1. hexagonal GeMgS6Y2 [P-6m2, #187]: PET-MAD-S 1.6 (machine-learned potential) c44 17.35 GPa
2. tetragonal O6PbSn2Sr [P4/mmm, #123]: SevenNet-0 (machine-learned potential) c44 70.30 GPa, polycrystalline Poisson's ratio ν (Hill average) 0.269, longitudinal acoustic velocity (polycrystalline average) 5.779 km s⁻¹, S-wave velocity of the polycrystalline material 3.249 km s⁻¹, Debye temperature (elastic) 447.0 K
3. body-centered cubic potassium: r2SCAN meta-GGA c44 2.65 GPa, polycrystalline Poisson's ratio ν (Hill average) 0.337 [measured: C44 1.88 GPa (cubic, single crystal, 295 K), Poisson's ratio 0.35 (bcc)]
4. trigonal C2NbSi [P3m1, #156]: PET-MAD-S 1.6 (machine-learned potential) c44 72.46 GPa, polycrystalline Poisson's ratio ν (Hill average) 0.277, longitudinal acoustic velocity (polycrystalline average) 8.317 km s⁻¹, S-wave velocity of the polycrystalline material 4.622 km s⁻¹, Debye temperature (elastic) 665.1 K
5. rock-salt ZrC [Fm-3m]: DFT (PBE) c44 153.6 GPa, direction-averaged Drude plasma frequency 3.157 eV, directionally averaged resistivity–mean free path product 31.58 10⁻¹⁶ Ω m², polycrystalline Poisson's ratio ν (Hill average) 0.205, longitudinal acoustic velocity (polycrystalline average) 8.198 km s⁻¹, S-wave velocity of the polycrystalline material 4.992 km s⁻¹ [measured: C44 160 GPa (roughly, at room temperature, from phonon dispersion curves), Poisson's ratio 0.19 (298 K), longitudinal speed of sound 8.24 km/s (298 K)]
6. tetragonal Cl2F2K2Zn [I4/mmm, #139]: PET-MAD-S 1.6 (machine-learned potential) c44 7.74 GPa
7. tetragonal ordered Sn0.5Ge0.25Si0.25 [P-4m2, #115]: GFN1-xTB (tight binding) c44 19.21 GPa, polycrystalline Poisson's ratio ν (Hill average) 0.389, theoretical Vickers hardness (H_v, empirical model) 2.391 GPa, longitudinal acoustic velocity (polycrystalline average) 4.156 km s⁻¹, S-wave velocity of the polycrystalline material 1.775 km s⁻¹, Debye temperature (elastic) 196.8 K
8. BaSr2Hf3O9 [P-3m1]: SevenNet-0 (machine-learned potential) c44 104.2 GPa, polycrystalline Poisson's ratio ν (Hill average) 0.261, longitudinal acoustic velocity (polycrystalline average) 6.183 km s⁻¹, S-wave velocity of the polycrystalline material 3.518 km s⁻¹, Debye temperature (elastic) 478.4 K
9. Hg3S2Se [I-4m2]: PET-MAD-S 1.6 (machine-learned potential) c44 19.63 GPa, polycrystalline Poisson's ratio ν (Hill average) 0.387, longitudinal acoustic velocity (polycrystalline average) 2.995 km s⁻¹, S-wave velocity of the polycrystalline material 1.287 km s⁻¹, Debye temperature (elastic) 143.7 K
10. tetragonal Ba2HfMnO6 [P4/mmm, #123]: PET-OMat-S (machine-learned potential) (remark: not the ground state) c44 93.50 GPa
11. rhodium: PW91 c44 176.6 GPa [measured: C44 184 GPa (single crystal)]
12. rhombohedral BiS3Sb [R3m, #160]: PET-MAD-S 1.6+D3(BJ) (machine-learned potential) c44 21.34 GPa